First-principles data

- Mo3Cu intermetallic [Pm-3n, No. 223]: MACE-MPA-0 (machine-learned potential) Hill-averaged Poisson ratio 0.349, longitudinal wave velocity of the polycrystalline aggregate 6.598 km s⁻¹, transverse wave speed c_T in a polycrystalline solid 3.178 km s⁻¹, Debye temperature (elastic) 429.9 K
- In3Se4 (indium selenide) [P-43m, No. 215]: DFT (r2SCAN) Hill-averaged Poisson ratio 0.449
- A15 Mo3Si [Pm-3n]: hybrid DFT (HSE06) Hill-averaged Poisson ratio 0.272, longitudinal wave velocity of the polycrystalline aggregate 7.224 km s⁻¹, transverse wave speed c_T in a polycrystalline solid 4.041 km s⁻¹, Debye temperature (elastic) 551.2 K; vs measured: Debye temperature = 560 K (polycrystal, calorimetric, low-temperature specific heat)
- PdNi3 intermetallic [C2/m, No. 12]: DFT (PBEsol) Hill-averaged Poisson ratio 0.316, longitudinal wave velocity of the polycrystalline aggregate 5.789 km s⁻¹, transverse wave speed c_T in a polycrystalline solid 3.001 km s⁻¹, Debye temperature (elastic) 442.2 K
- FeSN [Pmn2_1, No. 31]: DFT (PBEsol) Hill-averaged Poisson ratio 0.207, longitudinal wave velocity of the polycrystalline aggregate 9.022 km s⁻¹, transverse wave speed c_T in a polycrystalline solid 5.483 km s⁻¹, Debye temperature (elastic) 840.3 K
- IrIn2 intermetallic [Fm-3m, No. 225]: hybrid DFT (HSE06) Hill-averaged Poisson ratio 0.356, longitudinal wave velocity of the polycrystalline aggregate 3.939 km s⁻¹, transverse wave speed c_T in a polycrystalline solid 1.864 km s⁻¹, Debye temperature (elastic) 225.2 K
- spinel MnNi2O4: PET-OMat-S (machine-learned potential) Hill-averaged Poisson ratio 0.452, longitudinal wave velocity of the polycrystalline aggregate 5.641 km s⁻¹, transverse wave speed c_T in a polycrystalline solid 1.678 km s⁻¹, Debye temperature (elastic) 259.5 K
- ZrPtPd4 [F-43m]: SevenNet-l3i5 (machine-learned potential) Hill-averaged Poisson ratio 0.366, longitudinal wave velocity of the polycrystalline aggregate 4.671 km s⁻¹, transverse wave speed c_T in a polycrystalline solid 2.150 km s⁻¹, Debye temperature (elastic) 281.4 K
- Y2NiZn intermetallic [Fm-3m, No. 225]: DFT (PBEsol) Hill-averaged Poisson ratio 0.300
- Fr2TlRhF6 [Fm-3m]: DFT (PBEsol) Hill-averaged Poisson ratio 0.336, longitudinal wave velocity of the polycrystalline aggregate 2.853 km s⁻¹, transverse wave speed c_T in a polycrystalline solid 1.420 km s⁻¹, Debye temperature (elastic) 175.6 K
- K2LiRhH6 [Fm-3m]: hybrid DFT (HSE06) Hill-averaged Poisson ratio 0.276, longitudinal wave velocity of the polycrystalline aggregate 4.557 km s⁻¹, transverse wave speed c_T in a polycrystalline solid 2.534 km s⁻¹, Debye temperature (elastic) 367.1 K
- MgFe3O4 (magnesium iron oxide) [Pm-3m, No. 221]: DFT (PBEsol) Hill-averaged Poisson ratio 0.343, longitudinal wave velocity of the polycrystalline aggregate 7.097 km s⁻¹, transverse wave speed c_T in a polycrystalline solid 3.470 km s⁻¹, Debye temperature (elastic) 546.7 K